Q: What does r2SCAN give for yttrium oxytelluride (I4/mmm, #139) (remark: without LO-TO splitting)?
A: The top zone-centre optical mode is 517 cm⁻¹.

Task: estimate the PET-OMat-S (machine-learned potential) result for MgCdCo₂O₄ (Pm, #6) (remark: not the ground state; without LO-TO splitting).
Answer: top zone-centre optical mode 517 cm⁻¹

Task: estimate the r2SCAN result for Y2Sc5GaN8 (P4/mmm) (+2% biaxial strain in the (001) plane) (remark: without LO-TO splitting).
Answer: top zone-centre optical mode 676 cm⁻¹

Task: estimate the PBEsol result for Rb₄GaVF₁₂ (P3̄m1, #164) (-3% axial strain in the [0001] direction) (remark: without LO-TO splitting).
Answer: top zone-centre optical mode 683 cm⁻¹

Q: What does MACE-MPA-0 (machine-learned potential) give for CoFe2Pt4Ni5 (Pmm2) (remark: without LO-TO splitting)?
A: The top zone-centre optical mode is 238 cm⁻¹.

Q: What does LDA give for PbCdSeTe (R3m, #160) (uniaxial strain ∥ [0001]: +1.6%, transverse dimensions constant) (remark: without LO-TO splitting)?
A: The top zone-centre optical mode is 131 cm⁻¹.

Task: estimate the PET-OMAD-S (machine-learned potential) result for GaAlNP (P3m1, #156) (remark: without LO-TO splitting).
Answer: top zone-centre optical mode 656 cm⁻¹

Task: estimate the PET-MAD-S 1.6 (machine-learned potential) result for HgZnS₂ (P6₃mc, #186) (remark: without LO-TO splitting).
Answer: top zone-centre optical mode 323 cm⁻¹

Task: estimate the SevenNet-0 (machine-learned potential) result for LuBiAl₂O₆ (P4/mmm, #123) (remark: without LO-TO splitting).
Answer: top zone-centre optical mode 830 cm⁻¹

Q: What does PBE give for SnPbS₂ (P4/mmm, #123) (shear strain of +4.5% between the [110] and [001] directions) (remark: without LO-TO splitting)?
A: The top zone-centre optical mode is 135 cm⁻¹.

Q: What does PBEsol give for InAlO₃ (P6₃/mmc, #194) (remark: without LO-TO splitting)?
A: The top zone-centre optical mode is 760 cm⁻¹.

Q: What does PBEsol give for an isolated sheet of nickel iodide (remark: not the ground state; without LO-TO splitting)?
A: The top zone-centre optical mode is 174 cm⁻¹.

Task: estimate the PBEsol result for A15 Zr₃Sn (Pm3̄n, #223) (remark: without LO-TO splitting).
Answer: top zone-centre optical mode 233 cm⁻¹

Q: What does PET-MAD-S 1.6 (machine-learned potential) give for TaNb4N5 (Cm) (remark: without LO-TO splitting)?
A: The top zone-centre optical mode is 619 cm⁻¹.

Task: estimate the rigid-ion Morse (force field) result for BaAl2ZrO6 (R32) (at 4 GPa) (remark: without LO-TO splitting).
Answer: top zone-centre optical mode 891 cm⁻¹

Task: estimate the SevenNet-0 (machine-learned potential) result for WTaSiN (Pmm2, #25) (remark: doubtful: it relaxed to a cell whose proportions differ from the given one's by over 8%; without LO-TO splitting).
Answer: top zone-centre optical mode 413 cm⁻¹

Task: estimate the PET-MAD-S 1.6 (machine-learned potential) result for InPbI₃ (Cmcm, #63) (remark: without LO-TO splitting).
Answer: top zone-centre optical mode 104 cm⁻¹

Task: estimate the PBEsol result for AgLiCl₂ (R3̄m, #166) (remark: without LO-TO splitting).
Answer: top zone-centre optical mode 279 cm⁻¹

Task: estimate the PBEsol result for NbWAl₆ (P4/mmm, #123) (at p = 4 GPa) (remark: without LO-TO splitting).
Answer: top zone-centre optical mode 388 cm⁻¹

Task: estimate the Tersoff (force field) result for hexagonal-diamond germanium (+1% axial strain in the [112̄0] direction) (remark: without LO-TO splitting).
Answer: top zone-centre optical mode 329 cm⁻¹
Experiment gives unstrained Ge (4-layer polytype, P63/mmc) a highest zone-centre phonon of 299 cm⁻¹ (powder, Raman).

Q: What does PET-OMat-S (machine-learned potential) give for ZnTiCO (R3m, #160) ((101̄0) biaxial strain, ε = +1%) (remark: without LO-TO splitting)?
A: The top zone-centre optical mode is 740 cm⁻¹.

Q: What does LDA give for Co2ZrSi2 (I4/mmm) (-2.25% uniaxial strain along [110]) (remark: without LO-TO splitting)?
A: The top zone-centre optical mode is 523 cm⁻¹.

Task: estimate the PBEsol result for K₅AgS₃ (P6̄2m, #189) ((0001) biaxial strain, ε = +3%) (remark: without LO-TO splitting).
Answer: top zone-centre optical mode 241 cm⁻¹

Task: estimate the PET-OMAD-S (machine-learned potential) result for AuIn₃As₂Se₂ (P4̄m2, #115) (remark: without LO-TO splitting).
Answer: top zone-centre optical mode 215 cm⁻¹

Task: estimate the MACE-MPA-0 (machine-learned potential) result for PdNiGe₂ (Pmn2₁, #31) (remark: without LO-TO splitting).
Answer: top zone-centre optical mode 240 cm⁻¹

Task: estimate the PBE+D3(BJ) result for ZrGeTe (P4/nmm, #129) (-1.2% axial strain in the [001] direction) (remark: without LO-TO splitting).
Answer: top zone-centre optical mode 251 cm⁻¹

Task: estimate the r²SCAN+D3(BJ)-ATM result for NaCl-type sodium iodide (remark: without LO-TO splitting).
Answer: top zone-centre optical mode 125 cm⁻¹
Experimentally, NaI (Fm-3m) has a highest zone-centre phonon of 115 cm⁻¹ (film, far-infrared transmission).

Q: What does PBEsol give for Ca₃SiSe (Imma, #74) (remark: without LO-TO splitting)?
A: The top zone-centre optical mode is 286 cm⁻¹.

Task: estimate the PBE result for hexagonal lanthanum oxysulfide (P3̄m1, #164) (remark: without LO-TO splitting).
Answer: top zone-centre optical mode 393 cm⁻¹

Task: estimate the MACE-MPA-0 (machine-learned potential) result for WMo5Cr2N8 (Cm) (remark: doubtful; without LO-TO splitting).
Answer: top zone-centre optical mode 662 cm⁻¹

Task: estimate the PBEsol result for InGaAsSb (Pmm2, #25) ((001) biaxial strain, ε = +1.5%) (remark: doubtful: the k-mesh, or the interpolation on it, may be too coarse; without LO-TO splitting).
Answer: top zone-centre optical mode 219 cm⁻¹

Q: What does PET-MAD-S 1.6+D3(BJ) (machine-learned potential) give for Al₃Ga₃WO₁₂ (R3, #146) (remark: without LO-TO splitting)?
A: The top zone-centre optical mode is 892 cm⁻¹.